DFT results

DFT-r2SCAN run on Zr3BaO4N2 (space group Cm, no. 8) finished: V/N = 18 Å³ per atom
r²SCAN+rVV10 run on RuCu2Te3 (space group C2/m, no. 12) finished: V/N = 22 Å³ per atom
r²SCAN+rVV10 run on ZrTiW2Mo2O14 (space group P-1), no spin finished: V/N = 12 Å³ per atom
DFT-r2SCAN run on InZr2TiN5 (space group P63/mmc) finished: V/N = 14 Å³ per atom
DFT-r2SCAN run on Ta2ON2 (space group Pca21, no. 29) finished: V/N = 11 Å³ per atom
r²SCAN+U run on V3Mn2Mg10O15 (space group Cm, no. 8) finished: V/N = 10 Å³ per atom
DFT-r2SCAN run on MgBa2TeO6 (space group Fm-3m, no. 225) finished: V/N = 13 Å³ per atom
r²SCAN+rVV10 run on AlHg3CuO5 (space group P21/c, no. 14) finished: V/N = 14 Å³ per atom
DFT-PBEsol run on Fe4MnN5 (space group I-4m2, no. 119) finished: V/N = 9 Å³ per atom
DFT-r2SCAN run on ZrZn2GeN4 (space group Pc, no. 7) finished: V/N = 12 Å³ per atom
DFT-r2SCAN run on TiCrSrO6 (space group P-1, no. 2) finished: V/N = 14 Å³ per atom
r²SCAN+rVV10 run on Mg2P2O7 (space group P42/ncm, no. 138) finished: V/N = 19 Å³ per atom; vs experiment: Mg2P2O7 (P21/c): volume = 10.82 Å³/atom (296 K, diffraction)
r²SCAN+rVV10 run on InTlSiF6 (space group Cmme, no. 67) finished: V/N = 16 Å³ per atom
DFT-r2SCAN run on WAl2O5 (space group Pnnm, no. 58) finished: V/N = 12 Å³ per atom
DFT-r2SCAN run on VAlMgO4 (space group Cmcm, no. 63) finished: V/N = 11 Å³ per atom
DFT-r2SCAN run on W5Nb3Mg2 (space group R-3m, no. 166) finished: V/N = 17 Å³ per atom